Computed values

LaGaO3 (I4/mcm); hybrid DFT (HSE06); calculated band gap: 4.87 eV [measured: LaGaO3 (Pnma): band gap 4.4 eV]
La4GdSe5 (R-3m); r2SCAN+rVV10; calculated band gap: 0.00 eV
Sr3Ag2Br8 (C2/m); hybrid DFT (HSE06); calculated band gap: 4.09 eV
KPO2F2 (Pnma); hybrid DFT (HSE06); calculated band gap: 7.38 eV
AlAm3O6 (Cmc21); hybrid DFT (HSE06); calculated band gap: 2.63 eV
CaMg2AsP (P3m1); hybrid DFT (HSE06); calculated band gap: 2.01 eV
Ga2SnBi2 (P4/mbm); r2SCAN+rVV10; calculated band gap: 0.00 eV
TmOI (P4/nmm); hybrid DFT (HSE06) (remark: 4f levels left out); calculated band gap: 4.27 eV
BiSb3Te6 (R-3m); hybrid DFT (HSE06); calculated band gap: 0.52 eV [measured: BiSb3Te6 (alloy, R-3m): band gap 0.17 eV (FTIR absorption edge)]
orthorhombic EuNiO3 perovskite; hybrid DFT (HSE06); calculated band gap: 0.00 eV
Y2FePtC (P4/mmm); DFT (r2SCAN); calculated band gap: 0.00 eV
AuSn2S (R-3m); DFT (r2SCAN); calculated band gap: 0.00 eV
Rb2Hg3ZnF12 (R-3m); hybrid DFT (HSE06); calculated band gap: 0.00 eV
Gd4Au2O9 (Pbcn); hybrid DFT (HSE06); calculated band gap: 3.76 eV
RbBr2Cl (R3m); hybrid DFT (HSE06); calculated band gap: 3.19 eV
Cs3InO3 (C2/m); hybrid DFT (HSE06); calculated band gap: 3.68 eV
Na3V3O8 (C2/m); hybrid DFT (HSE06); calculated band gap: 2.95 eV
Ti6GaC (R-3); DFT (r2SCAN); calculated band gap: 0.00 eV
Ba3SiN3H (Cmce); hybrid DFT (HSE06); calculated band gap: 2.30 eV
Co2AsP (Pmc21); DFT (r2SCAN); calculated band gap: 0.00 eV
Tl3Cr2VSe6 (C2/m); DFT (r2SCAN); calculated band gap: 0.00 eV
LiCaMnCl5 (C2/c); hybrid DFT (HSE06); calculated band gap: 5.94 eV
NiAs-type IrSb; hybrid DFT (HSE06); calculated band gap: 0.00 eV
LaNiSbH2 (P63/mmc); hybrid DFT (HSE06); calculated band gap: 0.00 eV